| Crystal | Space group | Case | Method | Remark | E_form [eV atom⁻¹] | measured |
|---|---|---|---|---|---|---|
| Li3Co4SbO8 | C2/m | - | PBE+U | - | -1.75 | - |
| Hf2NbCN2 | Imm2 | - | PBEsol | - | -1.50 | - |
| BiSbS3 | - | 2D sheet | LDA | doubtful: it includes the strain energy of another functional's geometry | -0.34 | - |
| NiAg3In8 | C2 | - | PBE | doubtful: it includes the strain energy of another functional's geometry | 0.01 | - |
| YSc2AlN4 | P1, triclinic | P1 configuration, 50% heteroatomic pairs | SCAN | doubtful: it includes the strain energy of another functional's geometry | -1.83 | - |
| NbMoN2 | Pmm2, orthorhombic | - | LDA | doubtful: it includes the strain energy of another functional's geometry | -1.18 | - |
| TaSnS4 | P-3m1, trigonal | - | PBE+D3(BJ) | - | -0.66 | - |
| Ba2FeAl2O6 | C2/m, monoclinic | - | PBE+U | - | -2.74 | - |
| Cd2Hg2S3Te | P3m1 | - | LDA | - | -0.37 | - |
| MgCdHg2Se4 | Pmm2, orthorhombic | - | PW91 | doubtful: it includes the strain energy of another functional's geometry | -0.56 | - |
| Co2SSe | P4mm, tetragonal | - | PBE+D3(BJ) | - | -0.38 | - |
| Y2InN3 | I4/mmm, tetragonal | - | PBE | - | -1.09 | - |
| Y2Tl5In | I4/mmm, tetragonal | - | PBEsol | doubtful: it includes the strain energy of another functional's geometry | -0.32 | - |
| kappa-Fe3AlC | Pm-3m, cubic | - | r2SCAN | doubtful: it includes the strain energy of another functional's geometry | 0.01 | - |
| tetragonal lanthanum oxyfluoride | - | - | PBE | - | -3.84 | LaOF (R-3m): formation enthalpy = -1211 kJ/mol (powder, 298 K, oxide melt drop solution calorimetry) |
| PbCuOS | Pmmm, orthorhombic | - | MACE-MPA-0 (machine-learned potential) | - | -0.38 | - |